{"formula": "ordered Rb0.5K2.5P", "sg": "P3m1", "xc": "HSE06", "computed smallest direct gap [eV]": 0.850}
{"formula": "MgCuP", "sg": "F-43m", "case": "(110) surface, 6.1 Å film", "xc": "r2SCAN", "computed smallest direct gap [eV]": 0.331}
{"formula": "ordered Mg0.5Zn0.5Te", "case": "thin film exposing the (110) face, thickness ≈ 11 Å", "xc": "PBEsol", "computed smallest direct gap [eV]": 2.090}
{"formula": "KInO2", "sg": "P63/mmc", "case": "(11-20) surface, 8.3 Å film", "xc": "HISS", "computed smallest direct gap [eV]": 3.919}
{"formula": "antimonselite (Sb2Se3)", "case": "nanosheet, 1-layer-thick film", "xc": "HSE06@PBE", "computed smallest direct gap [eV]": 1.298, "measured": "bulk Sb2Se3 (Pnma): smallest direct gap = 1.22 eV"}
{"formula": "RbAgH2Br4", "sg": "I222", "case": "(010) facet, 8.1 Å thick film", "xc": "HISS", "computed smallest direct gap [eV]": 5.172}
{"formula": "SrZnAsF", "sg": "P4/nmm", "xc": "vdW-DF-C09", "computed smallest direct gap [eV]": 0.877}
{"formula": "rock-salt SnSe", "sg": "Fm-3m", "case": "(110) surface, 12.6 Å film", "xc": "HSE03", "computed smallest direct gap [eV]": 0.633, "measured": "bulk SnSe (orthorhombic (GeS-type, Pnma)): smallest direct gap = 1.07 eV (single crystal, 20 K, photoreflectance)"}
{"formula": "Rb4BeP2", "sg": "R-3m", "case": "(11-20) facet, 5.7 Å thick film", "xc": "HSE06", "computed smallest direct gap [eV]": 0.893}
{"formula": "Pb2CdSe3", "sg": "P-3m1", "xc": "HSE12", "computed smallest direct gap [eV]": 1.205}
{"formula": "RbSrCl2Br", "sg": "P4/mbm", "case": "(100) surface, 3.8 Å film", "xc": "evGW0@r2SCAN", "remark": "doubtful", "computed smallest direct gap [eV]": 8.065}
{"formula": "Ba2PI", "sg": "R-3m", "case": "(11-20) facet, 4.7 Å thick film", "xc": "r2SCAN", "computed smallest direct gap [eV]": 1.790}